First-principles data

La2CoPdC (P4/mmm) | mBEEF | DOS within ~0.4 eV of EF 0.485 states/eV per atom
Sc3As2Te (P63/mmc), Br substitutional on Te (BrTe), 1/8 substitution | DFT-PBEsol | DOS within ~0.4 eV of EF 0.306 states/eV per atom
titanium monofluoride, Br substitutional on F (BrF) in a sheet, 1/18 substitution | DFT-PBEsol | DOS within ~0.4 eV of EF 0.406 states/eV per atom
HfMo2N3 (P6322) | OFR2 | DOS within ~0.4 eV of EF 0.412 states/eV per atom
beta-diniobium carbide, Sr substitutional on Nb (SrNb), 1/18 substitution | DFT-PBEsol | DOS within ~0.4 eV of EF 0.589 states/eV per atom
SnGe (P-4m2) | BEEF-vdW | DOS within ~0.4 eV of EF 0.160 states/eV per atom
Ru4Al23Pb (Cm) | DFT-PBEsol | DOS within ~0.4 eV of EF 0.304 states/eV per atom
TiTa (P4/mmm), neutral missing Ta atom (VTa) (14-fold site), simulation box of 32 atoms | DFT (r2SCAN) | DOS within ~0.4 eV of EF 1.411 states/eV per atom
inverse Heusler Mn2CoGe (F-43m), Cu substituting for Co, 1 in 8 | DFT-PBEsol (remark: doubtful) | DOS within ~0.4 eV of EF 0.818 states/eV per atom | spin polarisation in the vicinity of the Fermi level 51.16 % | total spin magnetic moment of the cell 22 μB | highest spin moment of any atom 2.671 μB
Ni3Cu3Sn2 (Pmmm), neutral Sn on the Ni site (SnNi) (next to 4 Cu, 4 Ni and 4 Sn), simulation box of 32 atoms | DFT (r2SCAN) | DOS within ~0.4 eV of EF 0.438 states/eV per atom
TaPdNiTe3, neutral Pd on the Ni site (PdNi) in a sheet, simulation box of 36 atoms | HSE03 (remark: doubtful) | DOS within ~0.4 eV of EF 0.280 states/eV per atom
B2 CoAl (Pm-3m), As substituting for Al, 6.25% As | DFT (r2SCAN) | DOS within ~0.4 eV of EF 0.396 states/eV per atom | spin polarisation in the vicinity of the Fermi level 51.67 % | total spin magnetic moment of the cell 4.82 μB | highest spin moment of any atom 0.424 μB
PbRu2TiO6 (R3), Bi substitutional on Pb (BiPb), 1/4 substitution | DFT (r2SCAN) | DOS within ~0.4 eV of EF 0.392 states/eV per atom | spin polarisation in the vicinity of the Fermi level -71.35 % | total spin magnetic moment of the cell 7 μB | highest spin moment of any atom 0.727 μB
V5RhSi2 (P-4m2) | v2-sregTM | DOS within ~0.4 eV of EF 0.672 states/eV per atom
Au3Sn2Sb2 (C2/m) | MS1 | DOS within ~0.4 eV of EF 0.409 states/eV per atom
Zr2TaS5Te (Cm) | rVV10 | DOS within ~0.4 eV of EF 0.430 states/eV per atom | arithmetic mean of the Voigt and Reuss shear moduli 20.82 GPa | E_Hill 51.98 GPa | maximum zone-centre vibrational frequency of the computational cell 330.6 cm^-1 | νH 0.248
MnPt5P (P4/mmm) | DFT (LDA) | DOS within ~0.4 eV of EF 0.459 states/eV per atom | spin polarisation in the vicinity of the Fermi level 42.72 % | highest spin moment of any atom 3.810 μB | MAE per atom (> 0 for easy axis) -0.286 meV per atom | MAE per unit volume (positive for easy-axis anisotropy) -3.155 MJ/m³ | orbital magnetic moment of the most magnetic element 0.034 μB; vs experiment: ordered moment 3.051 μB (for Mn, 9 K, powder neutron diffraction)
Pt3Ni (P-6m2), neutral Ni-on-Pt antisite (next to 12 Pt), 36-atom cell | hybrid DFT (HSE06) | DOS within ~0.4 eV of EF 0.478 states/eV per atom | spin polarisation in the vicinity of the Fermi level -14.20 % | total spin magnetic moment of the cell 19.28 μB | highest spin moment of any atom 1.364 μB
TaRh5Ga4 (P4/mmm) | DFT (r2SCAN) | DOS within ~0.4 eV of EF 0.348 states/eV per atom
Ti3InO (Cmcm), neutral missing Ti atom (VTi) (14-fold site), simulation box of 30 atoms | DFT-PBEsol | DOS within ~0.4 eV of EF 0.732 states/eV per atom
Sc3Bi2Se (C2/m), S substitutional on Se (SSe), 1/6 substitution | HISS | DOS within ~0.4 eV of EF 0.323 states/eV per atom
Sc4Pd2CuGa (R-3m), Al substitutional on Ga (AlGa), 1/4 substitution | BEEF-vdW | DOS within ~0.4 eV of EF 0.765 states/eV per atom
SrCa2Cu2 (P4/mbm), La substituting for Sr, 1 in 6 | r2SCAN+D4 | DOS within ~0.4 eV of EF 0.682 states/eV per atom
Ca2ZnSn (P4/mmm), neutral Ca self-interstitial (Ca_i), simulation box of 32 atoms | rev-vdW-DF2 (remark: doubtful) | DOS within ~0.4 eV of EF 0.494 states/eV per atom
Ru4Zn2SnGe (P4/mmm), neutral Zn on the Ge site (ZnGe), simulation box of 32 atoms | DFT (r2SCAN) | DOS within ~0.4 eV of EF 0.940 states/eV per atom
Pd6NiCu (P4/mmm) | DFT (r2SCAN) (remark: doubtful: the run may have ended in a false, metastable or unconverged electronic or spin state) | DOS within ~0.4 eV of EF 1.085 states/eV per atom | spin polarisation in the vicinity of the Fermi level -37.58 % | highest spin moment of any atom 1.081 μB
Lu5ScIn2O (I4mm) | DFT (r2SCAN) | DOS within ~0.4 eV of EF 0.880 states/eV per atom | E_mix (ref. Sc6In2O and Lu6In2O, both Fm-3m) 5.448 meV per atom
Sc6SnPbS (P3m1) | DFT-PBEsol | DOS within ~0.4 eV of EF 1.100 states/eV per atom | E_mix (ref. Sc6Sn2S and Sc6Pb2S, both P-3m1) 0.673 meV per atom
YSc2N3 (P-3m1), neutral Sc-on-Y antisite, 24-atom cell | WC | DOS within ~0.4 eV of EF 0.041 states/eV per atom
CrRu2Zn (P4/mmm) | hybrid DFT (HSE06) | DOS within ~0.4 eV of EF 0.421 states/eV per atom
Ba4As (I4/m), neutral Ba self-interstitial (Ba_i), simulation box of 25 atoms | DFT-PBEsol | DOS within ~0.4 eV of EF 1.111 states/eV per atom
Ti4Mo3Al9 (P4/mmm), neutral missing Mo atom (VMo) (site 2 of 2), simulation box of 32 atoms | hybrid DFT (HSE06) | DOS within ~0.4 eV of EF 0.455 states/eV per atom